Computed values

crystal  space group  case  experiment  theory  remark  result
As<sub>2</sub>SSeI<sub>2</sub>  Pmn2<sub>1</sub>  -  -  mBJ  -  direction-averaged hole mass m<sub>h</sub> (harmonic mean) 0.702 m_0
ordered In<sub>0.5</sub>Ga<sub>0.5</sub>Se  -  2D sheet, parallel-stacked bilayer, Se on top of Se  -  PBE+D3(BJ)  doubtful  electron affinity (EA) 4.58 eV
gallium monosulfide  -  2D sheet, two monolayers stacked with a 180° twist, sulfur over hollow sites  -  HSE06@PBE  -  ionization energy 6.42 eV
Mg2SeS  P4/nmm  2 + 2 superlattice  -  PBE  -  calculated bandgap 2.20 eV
Fe<sub>2</sub>MnCoPd<sub>2</sub>Ni<sub>2</sub>  Pmmm  (2+2) SL  -  PBEsol  -  ΔH<sub>f</sub> 0.02 eV per atom
InAlAs2  R3m  -  -  PET-OMAD-S+D3(BJ) (machine-learned potential)  -  V/N 24.7 Å3/atom
NbCr<sub>2</sub>RuC<sub>2</sub>  P4mm  -  -  PET-OMat-S (machine-learned potential)  -  V/N 11.3 Å3/atom
In<sub>3</sub>AsSb<sub>2</sub>  P3m1  -  -  PBEsol  -  ΔH<sub>f</sub> -0.10 eV per atom
ordered CsI<sub>0.5</sub>Br<sub>0.5</sub>  Pmma  (4+4) SL  -  PBEsol  -  calculated bandgap 3.67 eV
tantalum(IV) selenide  -  2D sheet, 2L, θ = 180°, Se atop Se  -  PBEsol  -  work function Φ 5.46 eV
Bi<sub>2</sub>Te<sub>2</sub>S  -  2D sheet, 2L, θ = 180°, Te atop Te  -  r2SCAN+D3(BJ)  -  binding energy per unit area between the two layers 0.183 J/m2
ordered Cd<sub>0.5</sub>Hg<sub>0.5</sub>S<sub>0.5</sub>Te<sub>0.5</sub>  P3m1  -  -  LDA  -  calculated bandgap 0.00 eV
Sb<sub>2</sub>SeTe<sub>2</sub>  -  2D sheet, bilayer, parallel stacking, Se over Te  -  PBE+D3(BJ)  -  lattice parameter a 4.156 Å; average distance from each atom to its closest neighbor 2.947 Å; distance between the outermost atomic planes 18.14 Å; interlayer separation d (center to center) 10.85 Å
PbSnTeSe  P4/mmm  -  -  PET-OMat-S (machine-learned potential)  -  ΔH<sub>f</sub> -0.40 eV per atom
Mg3Zn3SSe5  Cm  1 + 1 superlattice  -  r²SCAN  -  average distance between Zn and its 4 nearest neighbours 2.464 Å; average distance between Mg and its 4 nearest neighbours 2.525 Å
Hf2Zr2CN3  Cm  4 + 4 superlattice  -  r²SCAN  -  V/N 12.0 Å3/atom
ScGaInN3  Pc  2 + 2 superlattice  -  AM05  -  electron effective mass m* 0.22 m_0
cubic lanthanum aluminum oxide  Pm-3m  -  LaAlO3 (perovskite): band gap 5.6 eV (d-state bandgap)  GW (G0W0@PBE)  -  calculated bandgap 4.74 eV
InAlPBi  P3m1  -  -  PBE  -  crystal density 5.426 g/cc; average distance from each atom to its closest neighbor 2.615 Å; lattice parameter a 4.284 Å; lattice parameter c 7.351 Å; average distance between Bi and its 4 nearest neighbours 2.829 Å
ordered SnTe<sub>0.25</sub>S<sub>0.25</sub>Se<sub>0.5</sub>  P4/mmm  (2+2) SL  -  r²SCAN  -  calculated bandgap 0.00 eV
LaCeCl<sub>6</sub>  P-6  -  -  MACE-MPA-0 (machine-learned potential)  -  V/N 27.0 Å3/atom
Ga2SeS  -  sheet, two layers, parallel, S over a hollow  -  LDA  doubtful  ionization energy 5.58 eV
ordered Hf<sub>0.5</sub>Ti<sub>0.5</sub>Si<sub>0.5</sub>Ge<sub>0.5</sub>  Pmma  (2+2) SL  -  PET-MAD-S 1.6 (machine-learned potential)  -  V/N 16.6 Å3/atom
4H-zinc(II) sulfide  P6<sub>3</sub>mc  -  volume 19.81 Å³/atom (4-layer polytype, diffraction)  Stillinger-Weber (force field)  -  V/N 19.7 Å3/atom